formula  space group  system  functional  remark  result  experimental value
NiFe  P4mm  (001) plane strained biaxially by -1.5%, remaining dimensions unchanged  PBE  -  density of states within about 0.2 eV of the Fermi level 0.731 states/eV per atom; spin polarisation near the Fermi level -37.10 %; largest spin moment on one atom 2.590 μB; energy relative to the unstrained cell 6.842 meV/atom; mean in-plane stress, positive in tension -6.133 GPa  unstrained Fe0.5Ni0.5 (alloy, Fm-3m): ordered moment = 2.6 μB (for Fe, neutron diffraction and magnetometry)
niobium dioxide (NbO2)  P4_2/mnm  keeping the VO2 lattice  r2SCAN  -  density of states within about 0.2 eV of the Fermi level 0.474 states/eV per atom  -
FeAl  Pm-3m  +1% biaxial strain in the (001) plane  PBEsol  -  density of states within about 0.2 eV of the Fermi level 1.138 states/eV per atom; mean Fermi velocity 2.970 10⁵ m/s; spin polarisation near the Fermi level -76.96 %; largest spin moment on one atom 0.774 μB  unstrained FeAl (Pm-3m): ordered moment = 0 μB (for Fe)
NbAlC2  P4/mmm  on the lattice of HfAlC2  PBEsol  -  density of states within about 0.2 eV of the Fermi level 0.273 states/eV per atom; mean Fermi velocity 4.519 10⁵ m/s  -
TaMoC2  P4/mmm  -  PBE  -  density of states within about 0.2 eV of the Fermi level 0.472 states/eV per atom; mean Fermi velocity 6.731 10⁵ m/s  -
SiSn  Pmma  -1.5% biaxial strain in the (001) plane  PBE  doubtful  density of states within about 0.2 eV of the Fermi level 0.091 states/eV per atom  -
IrPtAl2  P4/mmm  -  r2SCAN  -  density of states within about 0.2 eV of the Fermi level 0.230 states/eV per atom; mean Fermi velocity 8.747 10⁵ m/s  -
rock-salt scandium phosphide  -  -  PBEsol  -  density of states within about 0.2 eV of the Fermi level 0.133 states/eV per atom; Drude plasma energy (mean over directions) 3.251 eV; resistivity times mean free path, ρλ (mean over directions) 34.96 10⁻¹⁶ Ω m²  -
YIr2  Fd-3m  on the lattice of YAl2  rSCAN  -  density of states within about 0.2 eV of the Fermi level 0.655 states/eV per atom  -
AuSn2  Fm-3m  -  PBEsol  -  density of states within about 0.2 eV of the Fermi level 0.537 states/eV per atom  -
CuAl  P-6m2  -1.5% axial strain in the [0001] direction  PBE  -  density of states within about 0.2 eV of the Fermi level 0.249 states/eV per atom; mean Fermi velocity 8.608 10⁵ m/s; energy relative to the unstrained cell 2.029 meV/atom; uniaxial stress, positive in tension -3.140 GPa  -
WSnTe4  P3m1  -  LDA  -  density of states within about 0.2 eV of the Fermi level 0.592 states/eV per atom  -
VNbCSi  R3m  -0.5% equibiaxial strain in (0001)  PBE  -  density of states within about 0.2 eV of the Fermi level 0.924 states/eV per atom; mean Fermi velocity 3.404 10⁵ m/s; energy relative to the unstrained cell 0.605 meV/atom; mean in-plane stress, positive in tension -1.201 GPa  -
Tl2InBi3  P-3m1  -  PBEsol  -  density of states within about 0.2 eV of the Fermi level 0.535 states/eV per atom  -
SnTi2N2O  I4mm  -  PBEsol  -  density of states within about 0.2 eV of the Fermi level 0.333 states/eV per atom  -
PtCuAsS2  Cmc2_1  +2.4% axial strain in the [010] direction  optB86b-vdW  doubtful  density of states within about 0.2 eV of the Fermi level 0.111 states/eV per atom  -
antiperovskite Sc3InB  -  pressurized to 6 GPa  PBEsol  -  density of states within about 0.2 eV of the Fermi level 1.104 states/eV per atom  -
PdNiGe2  Pmn2_1  -  PBE  -  density of states within about 0.2 eV of the Fermi level 0.307 states/eV per atom  -
MoPt2-type VPt2  -  -  PBE  -  density of states within about 0.2 eV of the Fermi level 0.715 states/eV per atom; mean Fermi velocity 4.459 10⁵ m/s  -
Fe4Co3Ni  P4/mmm  -  PBE  -  density of states within about 0.2 eV of the Fermi level 0.992 states/eV per atom; spin polarisation near the Fermi level -71.28 %; largest spin moment on one atom 2.738 μB  -
AlSb  I-4m2  -  WC  -  density of states within about 0.2 eV of the Fermi level 0.389 states/eV per atom; mean Fermi velocity 11.62 10⁵ m/s  -
Mo2Co  Fm-3m  -  LDA  not the ground state  density of states within about 0.2 eV of the Fermi level 1.361 states/eV per atom; mean Fermi velocity 3.219 10⁵ m/s  -
CoNiAsI  P3m1  keeping the CoNiPI lattice  rev-vdW-DF2  -  density of states within about 0.2 eV of the Fermi level 0.932 states/eV per atom; mean Fermi velocity 2.970 10⁵ m/s  -
Zr5TaC4  P3m1  -  PBEsol  -  density of states within about 0.2 eV of the Fermi level 0.532 states/eV per atom  -